ZrSi₃S₈ (space group C2/m, no. 12) was studied in r²SCAN+D3(BJ), where its volume equals 19.4 Å³/atom.

Pt₆CrTa (space group P6̄m2, no. 187) was studied in HSE06 hybrid DFT, where its volume equals 15.3 Å³/atom.

double perovskite WZnBa₂O₆ was studied in WC, where its theoretical smallest direct gap equals 3.134 eV.

CO₂ (space group P4₂/mnm, no. 136) was studied in r²SCAN+rVV10, where its mean electron effective mass equals 0.71 m_e.

Within r²SCAN0, CdMgSn₂Pb₂Se₆ (space group C2, no. 5) is found to have a theoretical smallest direct gap of 1.643 eV.

Within HSE06 hybrid DFT, BiAg₄Au₅ (space group P3m1, no. 156) is found to have a theoretical band gap of 0.00 eV.

Hf2TiTe6 (space group C2/m) was studied in rev-vdW-DF2, where its volume equals 29.8 Å³/atom.

CuHfSiAs (space group P4/nmm, no. 129) (applied [001]–[100] shear of +1.5%) was studied in GGA-PBEsol, where its theoretical band gap equals 0.00 eV.

AlFeMnW (space group F4̄3m, no. 216) was studied in PBEsol+DMFT, where its largest lasting moment of a d shell in the paramagnet equals 0.087 μB, its largest instantaneous moment of a d shell equals 1.771 μB and its mass enhancement of the quasiparticles equals 1.219.

Mn₂O₃ (space group R3̄, no. 148) ((0001) plane strained biaxially by -2%) was studied in r2SCAN meta-GGA, where its largest spin moment on one atom equals 4.696 μB. Measurements on unstrained Mn2O3 (Pbca) find an ordered moment of 3.1 μB (for Mn, 2 K, neutron powder diffraction).

Within GGA-PBEsol, ScYCs₂Se₄ (space group P3̄m1, no. 164) (using the Cs₂YScS₄ cell parameters) is found to have a mean electron effective mass of 0.43 m_e.

Au₅Cr₃ (space group Cmmm, no. 65) (under 4 GPa) was studied in HISS (remark: not the ground state), where its net magnetic moment equals 1.71 μB/atom.

Zn₄Mg₂Se₅Te (space group Cm, no. 8) ((100) plane strained biaxially by -1%) was studied in PET-OMAD-S (machine-learned potential), where its energy relative to the unstrained cell equals 1.518 meV/atom and its mean in-plane stress, positive in tension equals -1.009 GPa.

Within WC, GaMnPd₂ (space group Fm3̄m, no. 225) is found to have a density of states within about 0.2 eV of the Fermi level of 0.463 states/eV per atom, a mean Fermi velocity of 6.867 10⁵ m/s, a spin polarisation near the Fermi level of -18.65 % and a largest spin moment on one atom of 4.155 μB.

Zn₃CdSe₃Te (space group R3m, no. 160) was studied in PET-OMAD-S (machine-learned potential), where its bulk modulus equals 55 GPa.

Ga₅Ni₂Sr (space group Immm, no. 71) was studied in r2SCAN meta-GGA, where its lowest optical phonon at the zone centre (negative if imaginary) equals 50.01 cm⁻¹.

Within rVV10, As₃SeS₂Cl₃ (space group P1, no. 1) (ordering with P1 symmetry, 53% of pairs unlike) is found to have a density of 3.510 g/cm³, a mean distance to the nearest neighbour of 2.456 Å, a lattice constant a of 6.636 Å, a lattice constant b of 6.641 Å and a lattice constant c of 12.32 Å.

Al₈Ni₂Co (space group P1̄, no. 2) (using the CoNi₂Sn₈ cell parameters) was studied in HSE06 hybrid DFT, where its density of states within about 0.4 eV of the Fermi level equals 0.380 states/eV per atom.

Within r2SCAN meta-GGA, VTaO₄ (space group Pmn2₁, no. 31) is found to have a volume of 11.2 Å³/atom.

LaSb2 (space group Cmmm) (on the lattice of LaBi2) was studied in GGA-PBEsol, where its density of states within about 0.2 eV of the Fermi level equals 0.475 states/eV per atom.

B₇Bi₃As₂Sb₂ (space group R3m, no. 160) was studied in GGA-PBEsol, where its volume equals 17.6 Å³/atom.

Within GGA-PBEsol, AlGa₃In₂As₆ (space group C2, no. 5) (ordering with C2 symmetry, 36% of pairs unlike) is found to have an energy relative to the C222 order of -1.413 meV/atom.

CrW₂Se₄Te₂ (space group P3m1, no. 156) (under 8 GPa) was studied in HSE03, where its theoretical smallest direct gap equals 1.192 eV.

FeMn₅ (space group Cm, no. 8) was studied in HSEsol, where its theoretical band gap equals 0.00 eV.